formula; symmetry; method; remark; average volume per atom [A^3/atom]; observed
Fe3Cr5Mn3Si5; R3m; MACE-MPA-0 (machine-learned potential); -; 11.2; -
In3Se; R-3m; DFT-PBEsol; -; 25.9; -
AgMo6; Fmmm; PET-OMAD-S (machine-learned potential); -; 15.5; -
barium thioaluminate; I422; DFT-PBEsol; -; 24.7; -
Ag6BiPSe8; F-43m; DFT-r2SCAN; -; 26.9; -
BiAgSr; P4/nmm; DFT-r2SCAN; -; 29.9; BiAgSr (P63/mmc): volume = 29.10 Å³/atom (diffraction)
InTeS; Cmcm; SevenNet-0 (machine-learned potential); doubtful: it relaxed to a cell whose proportions differ from the given one's by over 8%; 28.3; -
Ca4Cu2S3O3; C2; DFT-r2SCAN; -; 17.0; -
Na4Ba4SeS3F4; I4mm; PET-MAD-S 1.6 (machine-learned potential); -; 23.0; -
Sc2RuCo; Fm-3m; PET-OMat-S (machine-learned potential); -; 15.9; -
AgCuPd3Sr; P63/mmc; MACE-MPA-0 (machine-learned potential); -; 19.3; -
Al2Cu3Ti; P63/mmc; DFT-PBEsol; -; 13.4; -